Simulation summary

1. Hg2STe [P3m1]: LDA heat of formation -0.15 eV per atom
2. InAlN2 [Cm]: PBE heat of formation -0.54 eV per atom
3. TaCu [C2/m]: PBE+rVV10L (remark: doubtful: it includes the strain energy of another functional's geometry) heat of formation 0.26 eV per atom
4. Hg4TeSeS2 [Fmm2]: PBEsol heat of formation 0.11 eV per atom
5. Cu2PBr [P-6m2]: LDA (remark: doubtful: it includes the strain energy of another functional's geometry) heat of formation 0.10 eV per atom
6. SrCaSn2O6 [P4/mmm]: PBE heat of formation -2.12 eV per atom
7. Ho3Fe2Ga9 [C2/m]: PBE heat of formation -0.46 eV per atom
8. AuAg [P-6m2]: PBE heat of formation -0.04 eV per atom [measured: Ag0.5Au0.5 (alloy, Fm-3m): formation enthalpy = -0.95 kcal/mol, or -0.0412 eV/atom (solid solution)]
9. CuCo6Ni [Pm]: PBEsol heat of formation 0.06 eV per atom
10. Li2InPTe [P4/mmm]: PET-OMat-S (machine-learned potential) heat of formation -0.49 eV per atom
11. RhCo2 [P-3m1]: PBE heat of formation 0.07 eV per atom
12. beta-salt of tartar: rev-vdW-DF2 (remark: doubtful: it includes the strain energy of another functional's geometry) heat of formation -1.91 eV per atom [measured: K2CO3 (P21/c): formation enthalpy = -1151 kJ/mol (298 K)]
13. CsB3C5 [Amm2]: SevenNet-l3i5 (machine-learned potential) heat of formation 0.07 eV per atom
14. Hf2NbTiO8 [Pmm2]: LDA heat of formation -3.53 eV per atom
15. 2H-carborundum [P63mc], from an initial WZ structure: PBE+D4 (remark: doubtful: it includes the strain energy of another functional's geometry) heat of formation -0.32 eV per atom [measured: SiC (cubic, beta, F-43m): formation enthalpy = -65.3 kJ/mol (298.15 K)]
16. InGaAl2N4 [Ama2]: PET-OMat-S (machine-learned potential) heat of formation -0.81 eV per atom
17. Ta3AlC2 [P63/mmc]: WC (remark: doubtful: it includes the strain energy of another functional's geometry) heat of formation -0.64 eV per atom
18. CdHgTe2 [P-4m2]: r²SCAN (remark: doubtful: it includes the strain energy of another functional's geometry) heat of formation -0.37 eV per atom
19. cubic boron monophosphide: PET-OMAD-S (machine-learned potential) heat of formation -0.44 eV per atom [measured: formation enthalpy = -29 kcal/mol (cubic, 295 K, from violet phosphorus)]
20. NbN [Fm-3m]: PBE (remark: doubtful: it includes the strain energy of another functional's geometry) heat of formation -0.97 eV per atom [measured: NbN (phase not stated): formation enthalpy = -56.2 kcal/mol (298 K)]
21. YLuSi2O7 [C2]: PBE heat of formation -3.17 eV per atom
22. scheelite strontium tungsten oxide [I41/a]: r²SCAN heat of formation -2.89 eV per atom [measured: formation enthalpy = -1639 kJ/mol (298 K, Barin's thermochemical tables)]
23. hexagonal cadmium(II) telluride, from an initial WZ structure: PBE heat of formation -0.46 eV per atom [measured: CdTe (F-43m): formation enthalpy = -102.6 kJ/mol (298 K)]
24. V8CN [P4/mmm]: MACE-MPA-0 (machine-learned potential) heat of formation -0.31 eV per atom